Simulation summary

At the PET-OMat-S (machine-learned potential) level, delafossite PdCoO2 (R-3m) (+1% uniaxial strain along [0001]) shows a volume of 10.6 Å³/atom.
According to mBEEF, MgCa$_3$O$_4$ (Pmmm) has a theoretical band gap of 4.71 eV.
At the SCAN+rVV10 level, PbPtSeTe (Pmn2$_1$) shows an energy of formation of -0.30 eV/atom.
At the hybrid DFT (HSE06) level, In$_5$N$_4$P (R3m) (pressurized to 5 GPa) shows a volume of 16.6 Å³/atom.
According to DFT (r2SCAN), TcRbF$_6$ (Fm$\bar{3}$m) has a density of states within about 0.2 eV of the Fermi level of 2.078 states/eV per atom.
According to TPSS, CdSiP$_2$ (I$\bar{4}$2d) has an energy of formation of -0.20 eV/atom. In the lab, CdSiP2 (I-42d) shows a formation enthalpy of -108.8 kJ/mol.
At the DFT-PBEsol level, LaAgPt2Al2 (Cccm) shows an elastic Debye temperature of 300.6 K.
According to DFT (r2SCAN), SnPb$_3$S$_4$ (R$\bar{3}$m) has a lowest optical phonon at the zone centre (negative if imaginary) of -39.65 cm⁻¹.
According to DFT-PBEsol, Ag$_3$AsS$_4$ (Pmn2$_1$) has an energy of formation of -0.09 eV/atom.
According to DFT (r2SCAN), PtCo$_2$Nb (Fm$\bar{3}$m) has a density of states within about 0.2 eV of the Fermi level of 0.862 states/eV per atom, a mean Fermi velocity of 3.631 10⁵ m/s, a spin polarisation near the Fermi level of -19.45 % and a largest spin moment on one atom of 1.844 μB.
At the DFT (r2SCAN) level, Pd$_2$La$_2$Si (Immm) shows a phonon-limited resistivity at 300 K of 49.7 μΩ cm.
At the vdW-DF2 level, CdNbI$_4$ (C2/m) shows an energy of formation of -0.64 eV/atom.
According to Stillinger-Weber (force field), Zn2Hg3Te5 (I-4m2) has a lowest optical phonon at the zone centre (negative if imaginary) of 29.55 cm⁻¹.
At the DFT (LDA) level, Pb2Ge3 (R-3m) shows an energy of formation of 0.23 eV/atom.
At the hybrid DFT (HSE06) level, ZnLaSi (I4$_1$md) shows a density of states within about 0.2 eV of the Fermi level of 0.513 states/eV per atom, a shear modulus (Hill average) of 62.25 GPa, a Young's modulus (Hill average) of 147.9 GPa, an elastic constant C11 of 146.7 GPa, an elastic constant C12 of 42.81 GPa and an elastic constant C13 of 38.37 GPa.
According to MS-B86bl, ZnNiSr$_2$N (P4/mmm) has a volume of 21.7 Å³/atom.
According to DFT (r2SCAN), TiHfO$_4$ (I4$_1$md) (uniaxial strain ε = +3.6% along [001]) (remark: without LO-TO splitting) has a top optical phonon of 810 cm-1.
According to DFT (r2SCAN), Pb$_6$S$_3$SeTe$_2$ (C2/m) (+1.8% shear deformation between [010] and [100]) has a lowest optical phonon at the zone centre (negative if imaginary) of -33.84 cm⁻¹.
According to r2SCAN-L, RhRbSe$_2$ (R$\bar{3}$m) has a volume of 24.2 Å³/atom.
According to r2SCAN+D3(BJ), Au$_2$P$_2$Se$_3$O (Cm) has a density of states within about 0.2 eV of the Fermi level of 0.211 states/eV per atom.
At the DFT-PBEsol level, Li5CuO2Te (P4/mmm) shows an elastic constant C33 of 78.24 GPa, an elastic constant C44 of 15.31 GPa, a Poisson's ratio (Hill average) of 0.304, a longitudinal speed of sound in a polycrystal of 4.821 km/s, a transverse speed of sound in a polycrystal of 2.559 km/s and an elastic Debye temperature of 350.8 K.
According to r2SCAN+D3(BJ), C3S2 (Cmce) has a lowest optical phonon at the zone centre (negative if imaginary) of 25.09 cm⁻¹.
At the PET-OMat-S+D3(BJ) (machine-learned potential) level, Ga$_2$O$_3$ (Pbcn) shows a volume of 9.7 Å³/atom. When Ga2O3 (C2/m) is measured, the volume is 10.44 Å³/atom (273 K, diffraction).
At the DFT-PBEsol level, AlGa3P2N2 (I4/mmm) (remark: doubtful: the cell and its end members may not have kept one structure) shows an energy of mixing from Ga2PN and Al2PN in the P4/mmm structure of -5.044 meV/atom.